DFT results

| Crystal | Symmetry | Theory | Volume [Å³ per atom] | experiment |
|---|---|---|---|---|
| tetragonal PtS | - | HSEsol | 18 | volume 18.36 Å³/atom (diffraction) |
| CaIrSi3 | I4mm | DFT-PBE | 18 | - |
| cubic CsAlTiO4 | F-43m, cubic | DFT-PBE | 20 | - |
| rhombohedral Hf3ZrOs5Sn | R-3m, rhombohedral | DFT (r2SCAN) | 17 | - |
| triclinic O4N3H9S2 | P1, triclinic | r²SCAN+D4 | 9 | - |
| cubic Th12Co6Zn | Im-3, cubic | DFT (r2SCAN) | 25 | - |
| cubic DyTl | Pm-3m, cubic | DFT-PBE | 27 | volume 26.22 Å³/atom (diffraction) |
| Cs2TlTaS4 | I-42m | r²SCAN+rVV10 | 33 | - |